compound, symmetry, case, method, calculated bandgap [eV], measured
Ba2Sr6Au, Fm-3m, -, WC, 0.00, -
Nb3In, P4/mmm, -, hybrid DFT (HSE06), 0.00, "Nb3In (Pm-3n): band gap 0 eV (a metal, no gap)"
ordered Hf0.5Ti0.5Ag(110) slab, P4mm, d_slab = 9.4 Å, hybrid DFT (HSE06), 0.00, -
tricesium hexafluoroscandate, Fm-3m, -, HISS, 9.24, -
Mg3SnSe4(100) slab, I-42m, d_slab = 6.1 Å, DFT (r2SCAN), 1.30, -
copper aluminum selenide(11-20) slab, R3m, d_slab = 11.9 Å, HSEsol, 1.40, "bulk CuAlSe2 (chalcopyrite, I-42d): band gap 2.7 eV (direct)"
SrMg3SnN4(010) slab, Cm, d_slab = 6.9 Å, HSEsol, 0.91, -
GdO2(010) slab, C2/m, d_slab = 3.9 Å, HISS, 5.20, -
RuIr4Co3(110) slab, P4/mmm, d_slab = 3.7 Å, hybrid DFT (HSE06), 0.00, -
Zr2Ru3PdSi3(010) slab, Amm2, d_slab = 21.7 Å, DFT (r2SCAN), 0.00, -
Nb6WPt(100) slab, I4/mmm, d_slab = 11.4 Å, WC, 0.00, -
InGaTe3(010) slab, Cc, d_slab = 19.2 Å, HSE12s, 1.62, -
AuAsTe(010) slab, P-1, d_slab = 10.7 Å, DFT-PBEsol, 0.00, -
MgSn2O3, Pmmn, "nanosheet, 2-layer slab", r2SCAN+rVV10, 1.70, -
HfTaTi2Se8, Cm, "nanosheet, 2-layer slab", r2SCAN+D3(BJ), 0.00, -
CsNa2F3(010) slab, Immm, d_slab = 6.9 Å, HSE12s, 6.79, -
Ta5Mo4Ni(101) slab, P4/mmm, d_slab = 9.4 Å, HSE12s, 0.00, -
HfNb2CN2(100) slab, I4mm, d_slab = 9.4 Å, HISS, 0.00, -
TaNb3N4O4, C2, -, hybrid DFT (HSE06), 2.18, -
Na2Cu2ZrS4, C2/m, "(001) surface, 13.0 Å film", HSE12s, 1.00, -
Ta3NbMn2, P4/mmm, "(110) surface, 8.7 Å film", hybrid DFT (HSE06), 0.00, -
Ti2Ge, I4/mcm, -, hybrid DFT (HSE06), 0.00, -
ScVFe2, P4/mmm, -, PBEsol+SOC, 0.00, -
HfZr2Cu, P4/mmm, -, WC+SOC, 0.00, -